How well do first-principles methods describe C4N5S3 (P-1)?

### Volume
| source | value | notes |
|---|---|---|
| HSE06+D3(BJ) | 13.54 Å³/atom | calculated |
| r2SCAN+D3(BJ) | 13.52 Å³/atom | calculated |
| optPBE-vdW | 14.25 Å³/atom | calculated |
| r2SCAN+D3(BJ)-ATM | 13.68 Å³/atom | calculated |
| r2SCAN+D4 | 13.55 Å³/atom | calculated |
| DFT-LDA | 12 Å³/atom | calculated |
| rVV10 | 13.55 Å³/atom | calculated |
| r2SCAN+rVV10 | 13.56 Å³/atom | calculated |
| experiment | 14.26 Å³/atom | 293 K, diffraction |
| experiment | 13.91 Å³/atom | 293 K, diffraction |